Computed values

Ba2In2Se5 (Pbca), on the r2SCAN+rVV10 structure; B3LYP; theoretical bandgap energy 2.70 eV
cotunnite (plumbous chloride); LAK; E_f -1.58 eV atom⁻¹; vs experiment: formation enthalpy -359.4 kJ/mol (298 K)
wurtzite ZnS (P63mc); optB88-vdW; single-crystal elastic constant C33 139 GPa; single-crystal elastic constant C44 26.7 GPa; single-crystal elastic constant C66 31.1 GPa; vs experiment: C33 140.8 GPa, C44 28.6 GPa, C66 32.4 GPa
lead tantalum selenide (PbTaSe₂) (P6̄m2); BEEF-vdW; E_f -0.62 eV atom⁻¹